Calculated properties

DFT-r2SCAN predicts that tetragonal ordered Ba0.5Sr0.5RhN (P-4m2, tetragonal) has a shear modulus of 46.1 GPa, a Young's modulus of 120 GPa, a Poisson ratio of 0.31, a density of 6.52 g/cm³, a hydrostatic bulk modulus of 95.9 GPa and a universal anisotropy index of 2.3. DFT-r2SCAN predicts that Hf2ZrSn (Cmcm) has a shear modulus of 55.6 GPa, a Young's modulus of 142 GPa, a Poisson ratio of 0.28, a density of 10.3 g/cm³, a hydrostatic bulk modulus of 107 GPa and a universal anisotropy index of 1.0. DFT-r2SCAN predicts that La2Cu2SnSi (P-6m2) has a shear modulus of 38.3 GPa, a Young's modulus of 98.7 GPa, a Poisson ratio of 0.29, a density of 6.51 g/cm³, a hydrostatic bulk modulus of 75.4 GPa and a universal anisotropy index of 0.59. DFT-r2SCAN gives Ba3Ga10GeO20 (C2/m) a shear modulus of 54.5 GPa, a Young's modulus of 142 GPa, a Poisson ratio of 0.31, a density of 5.51 g/cm³, a hydrostatic bulk modulus of 121 GPa and a universal anisotropy index of 0.29. DFT-r2SCAN predicts that tetragonal RhBaBN (P4/nmm, tetragonal) has a shear modulus of 38.3 GPa, a Young's modulus of 102 GPa, a Poisson ratio of 0.33, a density of 6.92 g/cm³, a hydrostatic bulk modulus of 101 GPa and a universal anisotropy index of 1.5. r²SCAN+rVV10 gives rhombohedral IrTlO3 (R-3, rhombohedral) a shear modulus of 25.0 GPa, a Young's modulus of 65.7 GPa, a Poisson ratio of 0.32, a density of 9.56 g/cm³, a hydrostatic bulk modulus of 37.8 GPa and a universal anisotropy index of 2.9. DFT-r2SCAN gives tetragonal Mn2WV3 (P4/mmm, tetragonal) a shear modulus of 103 GPa, a Young's modulus of 243 GPa, a Poisson ratio of 0.18, a density of 9.01 g/cm³, a hydrostatic bulk modulus of 128 GPa and a universal anisotropy index of 0.05. DFT-r2SCAN gives tetragonal SnPt6Ti (P4/mmm, tetragonal) a shear modulus of 79.0 GPa, a Young's modulus of 213 GPa, a Poisson ratio of 0.35, a density of 17.7 g/cm³, a hydrostatic bulk modulus of 234 GPa and a universal anisotropy index of 0.22. DFT-r2SCAN predicts that cubic Ru3ZrB (Pm-3m, cubic) has a shear modulus of 152 GPa, a Young's modulus of 379 GPa, a Poisson ratio of 0.25, a density of 9.74 g/cm³, a hydrostatic bulk modulus of 252 GPa and a universal anisotropy index of 0.14. r²SCAN+rVV10 gives (NO)(IF5)(NO3) (P-1) a shear modulus of 8.7 GPa, a Young's modulus of 22.3 GPa, a Poisson ratio of 0.28, a density of 3.30 g/cm³, a hydrostatic bulk modulus of 16.3 GPa and a universal anisotropy index of 1.3. DFT-r2SCAN gives orthorhombic Pt5LaGe2 (Immm, orthorhombic) a shear modulus of 50.7 GPa, a Young's modulus of 139 GPa, a Poisson ratio of 0.37, a density of 14.7 g/cm³, a hydrostatic bulk modulus of 170 GPa and a universal anisotropy index of 0.55. r²SCAN+rVV10 predicts that triclinic C9H3F5O2 (P-1, triclinic) has a shear modulus of 6.0 GPa, a Young's modulus of 15.7 GPa, a Poisson ratio of 0.31, a density of 2.02 g/cm³, a hydrostatic bulk modulus of 13.0 GPa and a universal anisotropy index of 11. DFT-r2SCAN gives YScZr2 (Amm2) a shear modulus of 39.6 GPa, a Young's modulus of 98.6 GPa, a Poisson ratio of 0.24, a density of 5.09 g/cm³, a hydrostatic bulk modulus of 64.1 GPa and a universal anisotropy index of 0.36. DFT-r2SCAN gives trigonal CrVGeC (P-3m1, trigonal) a shear modulus of 102 GPa, a Young's modulus of 255 GPa, a Poisson ratio of 0.25, a density of 6.55 g/cm³, a hydrostatic bulk modulus of 171 GPa and a universal anisotropy index of 0.03. DFT-r2SCAN predicts that tetragonal RhMoNbTa (P4mm, tetragonal) has a shear modulus of 81.1 GPa, a Young's modulus of 218 GPa, a Poisson ratio of 0.35, a density of 12 g/cm³, a hydrostatic bulk modulus of 237 GPa and a universal anisotropy index of 0.11. DFT-r2SCAN gives Zr4MnRh3 (P4/mmm) a shear modulus of 41.6 GPa, a Young's modulus of 114 GPa, a Poisson ratio of 0.37, a density of 8.45 g/cm³, a hydrostatic bulk modulus of 140 GPa and a universal anisotropy index of 0.35. DFT-r2SCAN gives cubic AlMgCa2 (Fm-3m, cubic) a shear modulus of 23.1 GPa, a Young's modulus of 56.5 GPa, a Poisson ratio of 0.22, a density of 1.96 g/cm³, a hydrostatic bulk modulus of 33.8 GPa and a universal anisotropy index of 3.0. DFT-r2SCAN gives Y2MgCo2 (C2/c) a shear modulus of 29.7 GPa, a Young's modulus of 76.0 GPa, a Poisson ratio of 0.28, a density of 5.15 g/cm³, a hydrostatic bulk modulus of 55.6 GPa and a universal anisotropy index of 0.49. DFT-r2SCAN gives monoclinic HfAg2As2O6 (C2/m, monoclinic) a shear modulus of 24.9 GPa, a Young's modulus of 64.1 GPa, a Poisson ratio of 0.29, a density of 5.72 g/cm³, a hydrostatic bulk modulus of 35.7 GPa and a universal anisotropy index of 3.9. DFT-r2SCAN gives L12 FePd3 (Pm-3m) a shear modulus of 73.3 GPa, a Young's modulus of 195 GPa, a Poisson ratio of 0.33, a density of 10.8 g/cm³, a hydrostatic bulk modulus of 187 GPa and a universal anisotropy index of 0.76. In the lab, it shows a bulk modulus of 183 GPa (atomically ordered cubic (Cu3Au type), high-pressure powder neutron diffraction). DFT-r2SCAN predicts that BiRe2O6 (C2/c) has a shear modulus of 95.0 GPa, a Young's modulus of 239 GPa, a Poisson ratio of 0.26, a density of 10.3 g/cm³, a hydrostatic bulk modulus of 154 GPa and a universal anisotropy index of 1.6. DFT-r2SCAN predicts that Rh3CuGa2 (P-3m1) has a shear modulus of 87.0 GPa, a Young's modulus of 230 GPa, a Poisson ratio of 0.32, a density of 10.7 g/cm³, a hydrostatic bulk modulus of 214 GPa and a universal anisotropy index of 0.53. DFT-r2SCAN gives rhombohedral Ca3Si9B36C (R3m, rhombohedral) a shear modulus of 156 GPa, a Young's modulus of 357 GPa, a Poisson ratio of 0.15, a density of 2.61 g/cm³, a hydrostatic bulk modulus of 168 GPa and a universal anisotropy index of 0.12. r²SCAN+U predicts that Mn2O3 (R-3) has a shear modulus of 67.6 GPa, a Young's modulus of 182 GPa, a Poisson ratio of 0.34, a density of 5.23 g/cm³, a hydrostatic bulk modulus of 194 GPa and a universal anisotropy index of 0.65. Experimentally, Mn2O3 (Ia-3) has a bulk modulus of 169.1 GPa (powder, synchrotron X-ray diffraction in a diamond anvil cell). Experimentally, Mn2O3 (phase not stated) has a density of 4.9 g/cm³.